First-principles data

Compound, Space group, System, Theory, V/N [Å^3/atom], observed
Mo2NbRu9, No. 164, -, r2SCAN-L, 14.4, -
Na2O4PTl, No. 121, -, HSE06 hybrid DFT, 14.8, -
HfCo2Cu, P4/mmm, -, BEEF-vdW, 13.2, -
MgHf2Ti, P4/mmm, -, LAK, 21.8, -
HfSe2Te2Ti, No. 6, -, rVV10, 27.0, -
rock salt barium telluride, -, -, WC, 41.8, volume 42.62 Å³/atom (diffraction)
4H-tin(IV) sulfide, No. 186, +2% biaxial strain parallel to (0001), PET-MAD-S 1.6+D3(BJ) (machine-learned potential), 23.5, -
Nb2Ta3W, No. 65, -, PET-OMAD-S (machine-learned potential), 17.3, -
BaNiSnGe2, I4mm, -, r2SCAN meta-GGA, 22.1, -
RbS2Y, No. 160, -, TM, 27.0, "RbS2Y (R-3m): volume 26.95 Å³/atom (302 K, diffraction)"
Sc3Ru2Au, P4/mmm, -, HSEsol, 16.7, -
GeMgO4Pb, No. 26, -, HSE06 hybrid DFT, 12.8, -
Al2GaIn2N5, No. 44, -, PET-MAD-S 1.6+D3(BJ) (machine-learned potential), 12.4, -
LaNbSi3, No. 194, -, DFT-LDA, 18.8, -
GeTe8V4, No. 216, -, DFT (PBEsol), 24.3, -
Co2FeZn, No. 123, -, BLYP, 12.2, -